{"formula": "Al5As3PSb", "sg": "No. 8", "xc": "r2SCAN", "remark": "doubtful: it includes the strain energy of another functional's geometry", "heat of formation [eV atom⁻¹]": -0.6}
{"formula": "Ge3S8Sn", "sg": "No. 121", "xc": "PET-OMat-S+D3(BJ) (machine-learned potential)", "mean atomic volume [Å^3/atom]": 23}
{"formula": "Ge2Ni3PtSi2", "sg": "No. 6", "xc": "RPBE", "density of states N(E) averaged over approximately EF ± 0.4 eV [states/eV per atom]": 0.300}
{"formula": "GeO6PbTi2", "sg": "No. 107", "xc": "LDA", "remark": "doubtful: it relaxed to a cell whose proportions differ from the given one's by over 8%", "harmonic mean of the directional hole effective masses [mₑ]": 0.596}
{"formula": "CuPt-ordered GaInSb2 (11-20)", "case": "11.4 Å thin film", "xc": "MACE-MPA-0 (machine-learned potential)", "specific surface energy [J/m2]": 0.4}
{"formula": "Pb2Pd", "sg": "No. 140", "xc": "LDA", "heat of formation [eV atom⁻¹]": -0.2}
{"formula": "Cd2FN (11-20)", "sg": "No. 166", "case": "5.2 Å thin film", "xc": "PET-MAD-S 1.6 (machine-learned potential)", "specific surface energy [J/m2]": 1.2}
{"formula": "B3N2P", "sg": "No. 156", "case": "neutral phosphorus vacancy (V_{P}), 24-atom supercell, elemental reference states", "xc": "optB86b-vdW", "remark": "doubtful: it includes the strain energy of another functional's geometry", "energy of formation [eV]": 2.2}
{"formula": "Cl4Cs6O", "sg": "No. 167", "xc": "r2SCAN", "mean atomic volume [Å^3/atom]": 39, "expt.": "volume = 38.18 Å³/atom (diffraction)"}
{"formula": "MoS2Se2W", "sg": "No. 187", "case": "neutral sulfur vacancy (V_{S}), -1.5% biaxial epitaxial strain on (0001) (ordered-phase indexing), 24-atom simulation cell", "xc": "HSE06", "calculated largest energy gap near the Fermi level [eV]": 0.933, "calculated energy gap between occupied and unoccupied states [eV]": 0.933, "expt.": "MoS2Se2W (alloy, P63/mmc): optical gap = 1.74 eV (nanostructure, UV-Vis absorbance)"}
{"formula": "Al2CS", "sg": "R3m", "case": "(11-20) surface, 10.2 Å film", "xc": "PET-MAD-S 1.6 (machine-learned potential)", "specific surface energy [J/m2]": 1.1}
{"formula": "C (carbon)", "sg": "No. 166", "case": "sheet, 3 monolayers", "xc": "r2SCAN", "workfunction [eV]": 4.3, "expt.": "C (P63/mmc): work function = 4.8 eV (film, 7 layers, Kelvin probe force microscopy in ultra-high vacuum)"}
{"formula": "PbCdSeTe", "sg": "R3m", "xc": "LDA", "mean atomic volume [Å^3/atom]": 27}
{"formula": "BiSbSeTe2", "sg": "No. 160", "case": "sheet, 3 monolayers", "xc": "PBE+D3(BJ)", "remark": "doubtful", "conduction band minimum below the vacuum level [eV]": 4.4}
{"formula": "CoMoS2Se2", "sg": "No. 8", "case": "sheet, 2 monolayers", "xc": "rev-vdW-DF2", "density of states N(E) averaged over approximately EF ± 0.2 eV [states/eV per atom]": 0.751}
{"formula": "tiemannite (mercury selenide)", "case": "(110)-oriented surface, 6.6 Å thin film", "xc": "PBEsol", "average nearest-neighbor distance ⟨dNN⟩ [Å]": 2.610, "height difference between the highest and lowest nuclei in the film [Å]": 4.686, "minimum nearest-neighbour distance [Å]": 2.595}
{"formula": "Ge4N8SiSn", "sg": "No. 6", "xc": "MS2", "remark": "doubtful: it includes the strain energy of another functional's geometry", "energy of mixing ΔE_mix (reference states: Ge2SiN4 and Ge2SnN4, both in space group Pm) [meV/atom]": 32.52}
{"formula": "Ta2NbVO10", "sg": "Pm", "xc": "revPBE", "energy of mixing ΔE_mix (reference states: TaNbO5 and TaVO5, both in space group P2/m) [meV/atom]": 1.332}
{"formula": "TiO2 (titanium dioxide)", "sg": "No. 62", "case": "(001)-oriented surface, 9.0 Å thin film", "xc": "SCAN", "calculated E_gap [eV]": 3.0, "expt.": "bulk TiO2 (anatase, I41/amd): band gap = 3.18 eV"}
{"formula": "S2Se2TeZn5", "sg": "No. 44", "xc": "PBE", "calculated min. direct gap [eV]": 1.341}
{"formula": "CaBrCl (calcium bromide chloride)", "sg": "No. 10", "xc": "MS2", "remark": "doubtful: it includes the strain energy of another functional's geometry", "heat of formation [eV atom⁻¹]": -2.4}
{"formula": "ferroelectric lithium tantalate", "sg": "No. 161", "case": "magnesium at the lithium position (Mg_{Li}), 1 in every 8 substituted", "xc": "PBEsol", "substitution energy E_sub [eV]": 0.3}
{"formula": "AlBP2", "sg": "No. 115", "xc": "PBEsol", "remark": "doubtful: the cell and its end members may not have kept one structure", "energy of mixing ΔE_mix (reference states: BP and AlP, both in space group F-43m) [meV/atom]": 260.4}
{"formula": "MnPS3 (manganese phosphorus trisulfide)", "case": "sheet", "xc": "PBEsol", "remark": "not the ground state", "cell length a [Å]": 5.921, "average nearest-neighbor distance ⟨dNN⟩ [Å]": 2.143, "out-of-plane distance between the outermost atoms [Å]": 3.170, "mean separation ⟨d⟩ between phosphorus and its 4 closest neighbors [Å]": 2.085}